Computed values

crystal & symmetry & system & functional & volume [Å³ per atom] & measured \\
\hline
wurtzite indium(III) antimonide & #186 & - & GGA-PBEsol & 34.5 & InSb (F-43m): volume = 33.85 Å³/atom (diffraction) \\
MnBi$_{4}$O$_{8}$ & #186 & - & PBE+U & 17.0 & - \\
Sn$_{2}$Ge$_{5}$Si & #156 & under uniaxial strain of +2.25% in the [0001] direction & PET-OMat-S (machine-learned potential) & 26.9 & - \\
CdMgF$_{4}$ & #65 & -3% (010) biaxial strain & DFT-LDA & 12.1 & - \\